Computed values

r2SCAN run on Mo2CrB2 (space group P4/mbm) finished: volume = 10.6 Å³/atom
HSE06 run on monoclinic lithium metastannate finished: volume = 9.9 Å³/atom
r2SCAN run on MgBaSi (space group P4/nmm, no. 129) finished: volume = 28.3 Å³/atom; vs lab value: volume = 27.88 Å³/atom (diffraction)
r2SCAN+U run on BaNi3V2O10H2 (space group R-3m, no. 166) finished: volume = 11.6 Å³/atom; vs lab value: BaNi3V2O10H2 (C2/m): volume = 11.60 Å³/atom (293 K, diffraction)
r2SCAN run on NaK2Cl3 (space group P-3m1, no. 164) finished: volume = 27.9 Å³/atom
r2SCAN run on Nb3Te4 (space group P63/m, no. 176) finished: volume = 26.5 Å³/atom; vs lab value: volume = 25.69 Å³/atom (diffraction)
r2SCAN+rVV10 run on MgBi2Ba3O9 (space group P63/mmc, no. 194) finished: volume = 15.1 Å³/atom
r2SCAN run on RuHfP (space group P-62m, no. 189), nonmagnetic calculation finished: volume = 14.9 Å³/atom
r2SCAN+rVV10 run on silver fluosilicate (space group P-3m1, no. 164) finished: volume = 11.6 Å³/atom
r2SCAN run on TaCoSr4O8 (space group Cmmm, no. 65) finished: volume = 13.4 Å³/atom
r2SCAN+rVV10 run on BaCu2GeSe4 (space group P3121) finished: volume = 24.6 Å³/atom
HSE06 run on AlInMgTe4 (space group I-4, no. 82) finished: volume = 34.2 Å³/atom
r2SCAN+rVV10 run on Mg2Cu3Zn (space group P63/mmc) finished: volume = 14.2 Å³/atom
r2SCAN+U run on CrTm3O6 (space group R-3, no. 148) finished: volume = 12.8 Å³/atom
r2SCANh run on W7VZn16O32 (space group C2, no. 5) finished: volume = 13.1 Å³/atom
r2SCAN run on titanium nickelide (space group P4/mmm, no. 123), nonmagnetic calculation finished: volume = 13.4 Å³/atom; vs lab value: TiNi (P21/m): volume = 13.69 Å³/atom (diffraction)
r2SCAN+rVV10 run on Pb2BaO2Te (space group P21/m, no. 11) finished: volume = 26.2 Å³/atom
r2SCAN run on magnesium diarsenate (space group C2, no. 5) finished: volume = 11.8 Å³/atom; vs lab value: Mg2As2O7 (C2/m): volume = 11.77 Å³/atom (diffraction)
HSE06 run on Sn3Ba2O8 (space group C2/m, no. 12) finished: volume = 16.1 Å³/atom
r2SCAN run on Al4CoMg (space group Cmcm, no. 63) finished: volume = 15.5 Å³/atom
r2SCAN+rVV10 run on BiTe2 (space group C2/m) finished: volume = 35.3 Å³/atom
r2SCAN run on Nb2Ti2C3N (space group R-3m, no. 166) finished: volume = 10.6 Å³/atom
r2SCAN run on Zn9Au2Sm (space group I41/amd, no. 141) finished: volume = 16.1 Å³/atom
r2SCAN+rVV10 run on BiPb7 (space group Fm-3m, no. 225) finished: volume = 30.6 Å³/atom
r2SCAN run on Hf2SnP (space group P63/mmc) finished: volume = 20.5 Å³/atom
r2SCAN+rVV10 run on Ge2SiSe6 (space group C2/c) finished: volume = 27.0 Å³/atom
PBE0 run on Pb7Li8K8SiF48 (space group P312, no. 149) finished: volume = 16.4 Å³/atom
r2SCAN run on anti-CdCl2-type yttrium hypocarbide, nonmagnetic calculation finished: volume = 23.2 Å³/atom; vs lab value: Y2C (R-3m): volume = 22.71 Å³/atom (diffraction)
r2SCAN run on Zn5Rh3 (space group Cmmm, no. 65) finished: volume = 13.4 Å³/atom
r2SCAN run on Cu3Sr2O5 (space group Cmmm, no. 65) finished: volume = 13.2 Å³/atom
r2SCAN+rVV10 run on AlScMgO4 (space group P2/m, no. 10) finished: volume = 10.7 Å³/atom
r2SCAN run on BiLu3O6 (space group R-3, no. 148) finished: volume = 14.8 Å³/atom